Computed values

Within DFT (PBE), Ba4GaTaO8 (space group No. 12) is found to have a formation energy of -2.68 eV/atom.
Within PBE+D3(BJ), ZrTe2 (space group No. 164) (+0.5% biaxial strain in the (0001) plane) is found to have a lattice parameter a of 3.885 angstrom, a unit cell dimension c of 6.502 angstrom, a crystallographic density D_x of 6.769 g/cm^3, a nearest-neighbor distance averaged over all atoms of 2.884 angstrom, a shortest Te–neighbor distance in the first coordination shell of 2.884 angstrom and a longest Te bond length in the first coordination shell of 2.884 angstrom. Experiment gives unstrained ZrTe2 (P-3m1) a density of 6.38 g/cm³. Experiment gives unstrained ZrTe2 (octahedral, P-3m1) a = 3.95, c = 6.63 Å (metal-rich sample).
Within PW91, W2TiVO8 (space group Pmmm) (-3% biaxial strain in the (001) plane) (remark: doubtful) is found to have an electronic density of states near the Fermi level (within about 0.4 eV) of 0.547 states/eV per atom.
Nb3CB2 (space group Amm2) was studied in PET-OMAD-S (machine-learned potential), where its formation energy equals -0.39 eV/atom.
Li2GaAlO4 (space group No. 12) (+1% biaxial strain in the (001) plane) was studied in DFT (PBE), where its lattice parameter a equals 9.894 angstrom, its lattice parameter b equals 2.914 angstrom, its unit cell dimension c equals 4.994 angstrom, its crystallographic density D_x equals 4.094 g/cm^3, its nearest-neighbor distance averaged over all atoms equals 1.990 angstrom and its shortest Al–neighbor distance in the first coordination shell equals 1.935 angstrom.
Cd2WMoO8 (space group No. 3) (+2.4% uniaxial strain along [001], other dimensions held) was studied in DFT (PBEsol), where its theoretical electronic band gap equals 2.43 eV.
rock-salt CsCl (space group No. 225) (at 4 GPa) was studied in LAK, where its volume per atom equals 36.3 Å³/atom. Experimentally, CsCl (Fm-3m) at ambient pressure has a volume of 43.24 Å³/atom (diffraction).
Within PET-OMAD-S (machine-learned potential), Al5NP4 (space group Imm2) (-1.6% uniaxial strain along [010]) is found to have an energy difference ΔE with respect to the unstrained lattice of 2.055 meV/atom and a uniaxial normal stress (compression negative) of -2.313 GPa.
AgAl4 (space group P-6m2) (+1% biaxial strain in the (11-20) plane) was studied in revPBE, where its electronic density of states near the Fermi level (within about 0.2 eV) equals 0.364 states/eV per atom.
Within PW91, fcc Ru is found to have an electronic density of states near the Fermi level (within about 0.2 eV) of 1.123 states/eV per atom and a mean magnitude of the group velocity on the Fermi surface of 6.656 10⁵ m/s.
Within r2SCAN meta-GGA, ordered Hf0.5Zr0.5O2 (space group No. 115) (-1.5% biaxial strain in the (100) plane) is found to have an energy difference ΔE with respect to the unstrained lattice of 4.890 meV/atom and a half-trace of the in-plane stress tensor (compression negative) of -4.809 GPa.
α-Ti (space group P63/mmc) (+4.5% uniaxial strain along [11-20], other dimensions held) was studied in DFT (PBEsol) (remark: doubtful), where its energy difference ΔE with respect to the unstrained lattice equals 15.24 meV/atom.